| Compound | Symmetry | Case | Theory | Remark | Highest zone-center phonon frequency [cm⁻¹] | experimental value |
|---|---|---|---|---|---|---|
| AlFeLa$_2$O$_6$ | #225 | - | MACE-MPA-0 (machine-learned potential) | without LO-TO splitting | 541 | - |
| AuCuFe2P2 | P-4m2 | - | MACE-MPA-0 (machine-learned potential) | without LO-TO splitting | 306 | - |
| Zn$_2$Hg$_2$CdTe$_5$ | #44 | uniaxial strain ε = +2.25% along [100] | GGA-PBEsol | without LO-TO splitting | 174 | - |
| InScO$_3$ | #161 | biaxially strained by -4.5% in the (0001) plane | PET-OMAD-S (machine-learned potential) | without LO-TO splitting | 669 | - |
| wurtzite cadmium telluride | - | - | PW91 | without LO-TO splitting | 136 | CdTe (F-43m): highest zone-centre phonon = 141 cm⁻¹ (Raman scattering) |
| V$_4$ZrN$_5$ | #71 | - | GFN1-xTB (tight binding) | doubtful: it relaxed to a cell whose proportions differ from the given one's by over 8%; without LO-TO splitting | 772 | - |
| SnCs$_2$GeBr$_6$ | #83 | - | MACE-MPA-0 (machine-learned potential) | without LO-TO splitting | 172 | - |
| Ga2SeS | - | sheet, +2% biaxial strain in its plane | GGA-PBE | without LO-TO splitting | 320 | - |
| strontium diazenide (SrN$_2$) | #139 | - | GGA-PBEsol | without LO-TO splitting | 1566 | - |
| SiGe | #194 | - | r²SCAN | without LO-TO splitting | 257 | Si0.5Ge0.5 (diamond-type random alloy, Fd-3m): highest zone-centre phonon = 490 cm⁻¹ (film, 300 K, Raman scattering) |
| SnZrS$_4$ | #164 | - | PBE+D3(BJ) | without LO-TO splitting | 354 | - |
| HfZrN2 | P4/mmm | +1.6% biaxial strain in the (001) plane, other dimensions held | GGA-PBEsol | without LO-TO splitting | 521 | - |